Simulation summary

r2SCAN+D3(BJ) predicts that Ga4In4SSe7 [P3m1] has a mean atomic volume of 26.6 Å^3/atom.
PW91 predicts that Ga2MoO6 [P42/mnm] has a calculated electronic band gap of 0.61 eV.
PBE predicts that N3Na3W [Cc] (remark: doubtful) has a directionally averaged hole effective mass (harmonic mean) of 3.253 m0.
PBEsol gives a sheet of In2SeS an average electron effective mass of 0.21 m0.
PBEsol gives GeNi2SiTi2 [P21/m] (under biaxial strain of +1% in the (010) plane, other dimensions fixed) (remark: doubtful: the average over energy may be far from the value at the Fermi level itself, and can even change the other way) an electronic density of states near the Fermi level (within about 0.4 eV) of 0.553 states/eV per atom.
LDA gives PdPtCo2O4 [C2/m] (+1% biaxial strain in the (010) plane) a distance from Co to its farthest first-shell neighbor of 1.884 Å and an εzz (z normal to the (010) plane) of -0.839 %.
PBE gives SiO2 [P41212] (at 5 GPa) a mean atomic volume of 12.4 Å^3/atom. Experimentally, SiO2 (P41212) at ambient pressure has a volume of 14.40 Å³/atom (338 K, diffraction).
HSE06@PBE predicts that Mg2Br3I [P3m1] has a calculated electronic band gap of 3.97 eV.
LDA gives TiReGe [P-62m] (+2% uniaxial strain along [11-20], other dimensions held) an electronic density of states near the Fermi level (within about 0.2 eV) of 0.245 states/eV per atom.
PBE gives cubic BaTiO3 [Pm-3m] a calculated direct gap Eg,dir of 1.896 eV. As measured, it has a band gap of 3.41 eV (thermal gap from high-temperature equilibrium conductivity (above 600 C), conductivity minimum vs PO2).
PBE predicts that BrFRb2 [P4/mbm] (P = 2 GPa) has an a-axis length of 7.750 Å, a c of 3.832 Å, a density ρ of 3.894 g/cc, a mean NN distance of 2.897 Å, a shortest F–neighbor distance in the first coordination shell of 2.715 Å and a distance from F to its farthest first-shell neighbor of 2.715 Å.
PBE+D3(BJ) predicts that PtBi2 [I4/mmm] (+2% biaxial strain in the (001) plane) has an electronic density of states near the Fermi level (within about 0.2 eV) of 0.451 states/eV per atom and an average in-plane stress (tensile positive) of 1.933 GPa.
LDA gives CdGaInO4 [Imma] (under biaxial strain of -1.5% in the (100) plane) a calculated direct gap Eg,dir of 0.913 eV.
PBE gives Fe2LaLuMg2 [Pnma] a net magnetization of 0.49 μB/atom.
MACE-MPA-0 (machine-learned potential) predicts that Ga3Sb2As [P3m1] (+1.5% biaxial strain in the (0001) plane) has a strain energy Es of 4.166 meV/atom and an average in-plane stress (tensile positive) of 1.566 GPa.
PBEsol gives CdMo2O8Zn [P2] a shortest Zn–neighbor distance in the first coordination shell of 2.007 Å and a distance from Zn to its farthest first-shell neighbor of 2.350 Å.
PBE gives NSc [Fm-3m] (using the InN cell parameters) a νH of 0.153, a polycrystalline P-wave velocity of 8.221 km/s, an aggregate shear-wave velocity VS of 5.261 km/s and an elastic-constant Debye temperature TD of 731.1 K. Experimentally, unstrained NSc (Fm-3m) has a Debye temperature of 721 K.
PBE+D3(BJ) predicts that delta1-MoN has a ΔEf of -0.43 eV/atom. Measurements on MoN (phase not stated) find a formation enthalpy of -70 kJ/mol, or -0.363 eV/atom.
PBEsol gives CdGa4MgO8 [F-43m] (+1% [110] uniaxial strain) a mean atomic volume of 11.0 Å^3/atom.
rVV10 predicts that AlB2P3 [Amm2] has a mean atomic volume of 19.1 Å^3/atom.
r2SCAN+D3(BJ) gives BiF3 [Fm-3m] (started as Fm-3m) (remark: doubtful: it includes the strain energy of another functional's geometry) a relative total energy (Pnma phase taken as zero) of 207.5 meV/atom.
LDA gives C7Sn [P-43m] a mean atomic volume of 7.8 Å^3/atom.
r2SCAN gives HfNbO6Sr2 [I4/m] (under biaxial strain of -2.25% in the (100) plane) a c of 8.013 Å, a density ρ of 6.923 g/cc, a mean NN distance of 2.130 Å, a shortest Hf–neighbor distance in the first coordination shell of 2.022 Å, a distance from Hf to its farthest first-shell neighbor of 2.063 Å and an εzz (z normal to the (100) plane) of 1.959 %.
PET-OMat-S (machine-learned potential) predicts that CHf4N2 [Cccm] has a mean atomic volume of 13.6 Å^3/atom.
PET-OMat-S (machine-learned potential) predicts that CGe3Pb4 [Amm2] has a ΔEf of 0.63 eV/atom.
PBE gives Mg8Fe4B [Fd-3m] a ΔEf of 0.17 eV/atom.
PBEsol gives Ag3Ba2LaO6 [P4/mmm] (under biaxial strain of +1.5% in the (110) plane) a mean atomic volume of 17.5 Å^3/atom.
PBE predicts that BaO6SrTi2 [I4mm] (under biaxial strain of +2.4% in the (001) plane, other dimensions fixed) has an average electron effective mass of 0.66 m0.
LDA gives Tl2BiSbTe4 [C2/m] (remark: doubtful: the gap is so narrow that the bands may be crossed or inverted) a calculated electronic band gap of 0.04 eV.
SevenNet-l3i5 (machine-learned potential) gives F6Fe2LiNa [Amm2] (+1% [100] uniaxial strain) (remark: doubtful: it relaxed to a cell whose proportions differ from the given one's by over 8%) a strain energy Es of 0.260 meV/atom and a tension-positive uniaxial stress of 0.686 GPa.
PBEsol predicts that MgO4Zn3 [P3m1] (under biaxial strain of -1% in the (0001) plane) has a directionally averaged hole effective mass (harmonic mean) of 0.631 m0, a strain energy Es of 1.685 meV/atom and an average in-plane stress (tensile positive) of -2.154 GPa.
PBE gives NaO4VY [I4mm] a net magnetization of 0.12 μB/atom.